Simulation summary

crystal	space group	system	theory	remark	result	measured
Ge2 Pd1 Pt3 Si2	Pm, no. 6	-	MACE-MPA-0 (machine-learned potential)	-	Hill shear modulus 52.28 GPa; E_VRH 141.0 GPa; Hill-averaged Poisson ratio 0.349; aggregate compressional wave velocity VP 4.392 km s⁻¹; transverse elastic wave velocity in the polycrystal 2.117 km s⁻¹; θD from elastic constants 281.8 K	-
magnesium arsenide	P-3m1, no. 164	constrained to the Mg3P2 lattice	HSE06	-	calculated minimum direct band gap 2.224 eV	unstrained Mg3As2 (cubic, Ia-3): band gap 2.6 eV
ordered Ta0.25Nb0.75C	P-6m2, no. 187	-	CHGNet 0.3.0 (machine-learned potential)	-	cell volume per atom 13.4 Å^3/atom	-
ordered Ga0.125Al0.875P	R3m, no. 160	+2% biaxial strain parallel to (11-20), zero out-of-plane strain	PBEsol	doubtful	average electron effective mass 0.34 m₀	-
ordered Cd0.25Zn0.75O	P3m1, no. 156	-	HSE06@PBE	-	calculated electronic band gap 1.65 eV	Cd0.25Zn0.75O (alloy, P63mc): band gap 2.46 eV (film, near-band-edge luminescence)
Co1 Ni2 Pt1	Pmmm, no. 47	-	PBEsol	-	formation energy -0.03 eV/atom	-
Mg6 O12 Se1 Te1	R-3, no. 148	-	PBEsol	-	formation energy -2.14 eV/atom	-
Ag1 O2	P42/mnm, no. 136	-	PBEsol	-	density of states within about 0.2 eV of the Fermi energy 0.366 states/eV per atom	-